Computed values

When Lu2NbO16Si4Ta [No. 115] is calculated with PW91, the harmonic mean of the directional hole effective masses is 4.164 m_e.
We ran DFT (PBEsol) on Ti_Ni× in MgNiO6Ti2 [No. 146] (40-atom supercell, elemental reference states) and found that its energy of formation is -4.69 eV.
We ran HSE06@PBE on Bi3GaO6 [No. 146] and found that its computed band gap is 3.22 eV.
When Ni_Pt× in FeNi6Pt [No. 123] (32-atom supercell, elemental reference states) is calculated with TPSS (remark: doubtful: it includes the strain energy of another functional's geometry), the energy of formation is 0.51 eV.
When an ultrathin sheet of zirconium(IV) sulfide (ZrS2) is calculated with DFT (PBEsol), the CBM depth below vacuum is 5.38 eV.
We ran DFT-LDA on Br2IP3Zn6 [No. 157] and found that its ΔE_f is -0.31 eV/atom.
We ran PBE+D3 on the (010) facet of SiSn [No. 44] (6.3 Å layer with hydrogen surface passivation) and found that its CBM depth below vacuum is 3.72 eV.
When Ge_Al (site 2 of 2) in Al3As4In [No. 139] (1 out of 12) is calculated with SevenNet-l3i5 (machine-learned potential), the substitutional energy is 0.63 eV.
When the (0001) surface of corundum-type In2O3 [R-3c] (4.9 Å film) is calculated with r2SCAN meta-GGA, the nearest-neighbor distance averaged over all atoms is 2.031 angstrom, the distance between the top and bottom atomic planes of the slab is 3.182 angstrom and the shortest interatomic contact is 1.998 angstrom.
Experiment gives the (110) surface of GaP (F-43m) an ionisation energy of 6.01 eV ((110) face). When the (110) facet of 3C-gallium(III) phosphide (slab thickness = 17.3 Å) is calculated with HSE06@PBE, the E_vac − E_VBM is 5.73 eV.
We ran PW91 on a (010) slab of titanium monosilicide (TiSi) (thickness ≈ 8 Å, Nb substituted for the outermost Ti) and found that its work function is 3.85 eV.
When In_Ti (site 2 of 2) in HfO8Ti2Zr [No. 6] (1 out of 4) is calculated with PBE+U, the total magnetic moment per cell is 1 μ_B and the highest spin magnetic moment among all atomic sites is 0.155 μ_B.
When an ultrathin sheet of Ge2SeTe [No. 26] (thickness of 3 layers) is calculated with vdW-DF-cx, the computed E_g^dir is 0.470 eV.
When V3W [Fm-3m] is calculated with DFT (PBEsol), the crystallographic density D_x is 10.26 g/cm^3, the nearest-neighbor distance averaged over all atoms is 2.606 angstrom, the cell parameter a is 6.018 angstrom, the mean V–neighbor distance (8 nearest neighbors) is 2.606 angstrom and the mean W–neighbor distance (8 nearest neighbors) is 2.606 angstrom.
When an ultrathin sheet of BiSbSeTe2 [No. 160] (layer count 1) is calculated with PBE+D3(BJ) (remark: doubtful), the E_vac − E_VBM is 5.16 eV.
In the lab, ZrSiO4 (zircon, I41/amd) shows a formation enthalpy of -3.5125 eV/atom. We ran DFT (PBEsol) on zirconium orthosilicate (ZrSiO4) [No. 3] and found that its ΔE_f is -3.04 eV/atom.
We ran DFT (PBE) on C11b niobium disilicide and found that its density of states N(E) averaged over approximately E_F ± 0.2 eV is 0.313 states/eV per atom and its mean Fermi speed is 6.699 10⁵ m/s.
We ran SCAN on a neutral Ge vacancy in GeSiO4 [Cmmm] (24-atom cell, from the pure elements) (remark: doubtful: it includes the strain energy of another functional's geometry) and found that its energy of formation is 11.61 eV.
When NbS2Te2W [No. 6] is calculated with r2SCAN+D3(BJ)-ATM (remark: doubtful: it includes the strain energy of another functional's geometry), the energy relative to the composition-weighted average of WSTe and NbSTe in their R3m forms is 2.507 meV atom⁻¹.
When Si_C× (site 2 of 3) in a sheet of C3PbSi3Sn (32 atoms per supercell) is calculated with PBE+D3 (remark: doubtful), the work function is 3.99 eV.
We ran MACE-MPA-0+D3(BJ) (machine-learned potential) on V_Ge× (6-fold site) in Ge3N8Sn3 [No. 166] (28-atom supercell, elemental reference states) and found that its energy of formation is 5.50 eV.
When HfN7Nb4Ta2 [No. 12] is calculated with DFT (PBE), the density of states N(E) averaged over approximately E_F ± 0.4 eV is 0.382 states/eV per atom.
When Ta2AsP [Imm2] is calculated with DFT (PBE), the density of states N(E) averaged over approximately E_F ± 0.2 eV is 0.139 states/eV per atom, the G_Hill is 105.7 GPa and the Young's modulus (Voigt–Reuss–Hill average) is 267.4 GPa.
We ran r2SCAN+rVV10 on Sn substituting for Zr (site 1 of 4) in Zr8N5 [P-4m2] (12.5% Sn) and found that its density of states N(E) averaged over approximately E_F ± 0.4 eV is 0.416 states/eV per atom.